Computed values

rVV10 run on 2H-WSe2 finished: volume = 21.4 Å³/atom [measured: volume 20.15 Å³/atom (diffraction)]
r2SCAN run on orthorhombic CuIrHf in Cmcm, orthorhombic, (010) biaxial strain, ε = +0.8% finished: density of states within about 0.2 eV of the Fermi level = 0.567 states/eV per atom, energy relative to the unstrained cell = 1.711 meV/atom, mean in-plane stress, positive in tension = 2.135 GPa
LDA run on monoclinic IrNb in P21/m, monoclinic finished: volume = 15.5 Å³/atom [measured: IrNb (P4/mmm): volume 15.66 Å³/atom (diffraction)]
r2SCAN+SOC run on Ag3BiS4 in I-42m finished: volume = 24.9 Å³/atom
PBEsol run on tetragonal LaSF in P4/nmm, tetragonal finished: formation energy = -3.16 eV/atom
r2SCAN run on tetragonal La2MgSiO6 in I4/m, tetragonal finished: hole mass (harmonic mean over directions) = 1.530 m_e
r2SCAN+SOC run on monoclinic Zn4Hg2TeSSe4 in C2, monoclinic, under +1.2% shear between [100] and [010] finished: theoretical band gap = 0.67 eV
r2SCAN+SOC run on hexagonal Ru5W in P-62m, hexagonal finished: volume = 13.9 Å³/atom
r2SCAN run on Pd2AuAl in P4/mmm finished: lattice constant a = 2.930 Å, lattice constant c = 7.058 Å, density = 11.97 g/cm³, mean distance to the nearest neighbour = 2.649 Å
PBEsol run on MgZn3O4 in P-43m finished: shear modulus (Hill average) = 40.30 GPa, Young's modulus (Hill average) = 110.2 GPa, highest zone-centre vibration of the computed cell = 532.4 cm⁻¹, energy of mixing from ZnO and MgO in the F-43m structure = -9.720 meV/atom, Poisson's ratio (Hill average) = 0.367, longitudinal speed of sound in a polycrystal = 6.213 km/s
optB88-vdW run on ZrGaAl2 in I4/mmm finished: volume = 17.9 Å³/atom
HISS run on cubic GaFe in Pm-3m, cubic (remark: doubtful: the run may have ended in a false, metastable or unconverged electronic or spin state; without LO-TO splitting) finished: highest zone-center phonon = 213 cm-1
HSE06 run on trigonal NbHfZrN3 in P3m1, trigonal finished: theoretical band gap = 0.00 eV
HSE06 run on orthorhombic ZnAgZr2 in Pmm2, orthorhombic finished: theoretical band gap = 0.00 eV
HSE06 run on tetragonal HgAg2SiSe4 in I-42m, tetragonal finished: theoretical smallest direct gap = 0.997 eV
r2SCAN+SOC run on tetragonal Ti4ScHf3Sb4 in I4mm, tetragonal finished: volume = 20.2 Å³/atom